Q: What does HSE06 give for CdMgO₂ [Pmmn, No. 59]?
A: The calculated VBM–CBM gap is 2.56 eV.

Q: What does r2SCAN+rVV10 give for a Ca substitutional on Sr in Ni₄Sr₃Sb₄ [I4̄2m, No. 121] (sublattice concentration 1/9)?
A: The substitution energy E_sub is 0.02 eV.

Q: What does r2SCAN+D3(BJ)-ATM give for a neutral native Al interstitial in AlAgZr₂ [P4/mmm, No. 123] (32 atoms/cell)?
A: The average DOS within approximately ±0.4 eV of the Fermi level is 0.673 states/eV per atom.

Q: What does r2SCAN give for a vanadium substitutional on W in Ni₂MoW [P4/mmm, No. 123] (sublattice concentration 1/8)?
A: The average DOS within approximately ±0.4 eV of the Fermi level is 0.915 states/eV per atom.

Task: estimate the vdW-DF2 result for a Rh substitutional on Ir in IrRb₃O₄ [I4/mmm, No. 139] (sublattice concentration 1/4).
Answer: total magnetization of the cell 8 μB and maximum local spin moment 1.058 μB

Q: What does r2SCAN give for the ZnCd₃MgTe₅ (112̄0) surface [R3m, No. 160] (6.8 Å slab)?
A: The γ_surf is 0.31 J/m2.

Q: What does r2SCAN+SOC give for the (100) surface of TaRu2Ge [I4/mmm] (8.3 Å film)?
A: The calculated VBM–CBM gap is 0.00 eV.

Task: estimate the PBEsol result for the CuCoSr₂P₂ (112̄0) surface [P6̄m2, No. 187] (7.8 Å slab).
Answer: γ_surf 1.09 J/m2

Task: estimate the r2SCAN result for a neutral Pd-on-Ni antisite (next to 3 Co and 9 Ni) in Ni₆PdCo₂ [C2/m, No. 12] (36-atom cell, chemical potentials of the pure elements).
Answer: E_form 0.23 eV

Q: What does r2SCAN give for the (010) surface of Au2Ag6Sb [Immm] (17.4 Å film)?
A: The average DOS within approximately ±0.2 eV of the Fermi level is 0.303 states/eV per atom.

Q: What does HSE06 give for a neutral Au-on-Ta antisite in CuAu₂Ta [P4/mmm, No. 123] (32-atom cell, chemical potentials of the pure elements) (remark: doubtful: it includes the strain energy of another functional's geometry)?
A: The E_form is 0.79 eV.

Q: What does r2SCAN+rVV10 give for the ZnRhY (101̄0) surface [P6̄2m, No. 189] (6.1 Å slab)?
A: The γ_surf is 1.69 J/m2.

Task: estimate the LDA result for Sb substituting for Ti in ZrTi2N4 [Cmcm] (25% Sb).
Answer: average DOS within approximately ±0.4 eV of the Fermi level 0.154 states/eV per atom

Q: What does HSE06+BSE give for NaLi3N12 [C2/m]?
A: The binding energy of the lowest Q = 0 exciton is 2.830 eV.

Q: What does PBEsol give for NiPd₃Fe₂Mn₂ [F222, No. 22]?
A: The average DOS within approximately ±0.4 eV of the Fermi level is 1.023 states/eV per atom, the spin polarization P close to the Fermi level is -40.15 % and the maximum local spin moment is 3.549 μB.

Q: What does r2SCAN give for MgSiO3 [Cm]?
A: The atomic volume is 10.1 Å³/atom.
When MgSiO3 (Pbca) is measured, the volume is 10.42 Å³/atom (diffraction).